DFT results

Calculations on Ti4AuGa3 (No. 123) with DFT-LDA yield a calculated VBM–CBM gap of 0.00 eV.
Calculations on a (110) film of La2AuGe (about 10 Å thick (on the ordered crystal's own axes), with Y for the outermost La) with r2SCAN meta-GGA yield a calculated VBM–CBM gap of 0.00 eV.
With HSE06 hybrid DFT, we obtain for the (010) surface of Au2Ag12In5 (C2/m) (7.7 Å film) a calculated VBM–CBM gap of 0.00 eV.
With HSE06 hybrid DFT, we obtain for Pd3In2As (No. 36) a calculated VBM–CBM gap of 0.00 eV.
With HSE06 hybrid DFT, we obtain for the (100) surface of ZnAlNO (Pca21) (8.2 Å film) a calculated VBM–CBM gap of 3.07 eV.
With r2SCAN meta-GGA, we obtain for SrLa2S2F4(100) surface (No. 139) (slab thickness = 6.0 Å) a calculated VBM–CBM gap of 1.97 eV.
With HSE06 hybrid DFT, we obtain for a (100) film of YRu2GeSi (about 8 Å thick) a calculated VBM–CBM gap of 0.00 eV.
Calculations on Zn2HfSiO6 (No. 146) with MS2 yield a calculated VBM–CBM gap of 3.66 eV.
Calculations on CoPtCu2 (No. 99) with r2SCAN meta-GGA yield a calculated VBM–CBM gap of 0.00 eV.
Calculations on Zr5NbC5 (No. 12) with HSE03 yield a calculated VBM–CBM gap of 0.00 eV.
With HSE06 hybrid DFT, we obtain for Hf2NiGeSi (No. 12) a calculated VBM–CBM gap of 0.00 eV.
Calculations on Te(001) surface (No. 221) (slab thickness = 9.5 Å) with HSE06 hybrid DFT yield a calculated VBM–CBM gap of 0.00 eV. Experiment gives bulk Te (P3121) a band gap of 0.33 eV.
Calculations on ordered Ta0.75Nb0.25Zn3 (No. 187) with r2SCAN+D3(BJ)-ATM+SOC yield a calculated VBM–CBM gap of 0.00 eV.
Calculations on ordered Hf0.4Zr0.6N(001) surface (No. 139) (slab thickness = 11.3 Å) with r2SCAN meta-GGA yield a calculated VBM–CBM gap of 0.00 eV.
Calculations on YZr4N4 (No. 87) with HSE06 hybrid DFT yield a calculated VBM–CBM gap of 0.00 eV.
Calculations on a (110)-oriented slab of Ti4AgZn (thickness ≈ 8 Å, Cu substituted for the outermost Ag) with HSEsol yield a calculated VBM–CBM gap of 0.00 eV.
With revTPSS, we obtain for NiCu2Zn3 (P4/mmm) a calculated VBM–CBM gap of 0.00 eV.
With r2SCAN meta-GGA, we obtain for Tl2PdClBr3(010) surface (No. 38) (slab thickness = 10.1 Å) a calculated VBM–CBM gap of 1.34 eV.
Calculations on Cu2HgGeSe2Te2(110) surface (No. 42) (slab thickness = 14.9 Å) with HSE06 hybrid DFT (remark: doubtful) yield a calculated VBM–CBM gap of 0.35 eV.
With DFT (PBEsol), we obtain for YPd2Si2(100) surface (No. 139) (slab thickness = 6.1 Å) a calculated VBM–CBM gap of 0.00 eV. In experiments on bulk YPd2Si2 (I4/mmm), the band gap is 0 eV (a metal, no gap).
With r2SCAN meta-GGA, we obtain for Mg2ZnNiF8 (No. 2) a calculated VBM–CBM gap of 3.45 eV.
Calculations on ZrMnGe2 (No. 129) with HISS yield a calculated VBM–CBM gap of 0.00 eV.
With HSE06 hybrid DFT, we obtain for Au2In3 (P63/mmc) a calculated VBM–CBM gap of 0.00 eV.
Calculations on Pb3Sn2S3Te2 (No. 8) with HSE06 hybrid DFT yield a calculated VBM–CBM gap of 0.44 eV.